First-principles data

Crystal  Symmetry  System  Theory  Remark  Result  experiment
SiGe  #51  biaxially strained by +1% in the (001) plane  DFT (PBE)  without LO-TO splitting  highest zone-center phonon 460 cm-1  Si0.5Ge0.5 (diamond-type random alloy, Fd-3m): highest zone-centre phonon = 490 cm⁻¹ (film, 300 K, Raman scattering)
tin carbide  #166  -  DFT-LDA  -  bulk modulus 111 GPa  -
Ca2ScNbO6  Pmm2  -  MACE-MPA-0 (machine-learned potential)  -  formation energy -3.13 eV/atom  -
tin antimonide  #123  [110] axis strained uniaxially by +0.75%  PBE+D3(BJ)  doubtful  mean Fermi velocity 11.71 10⁵ m/s  -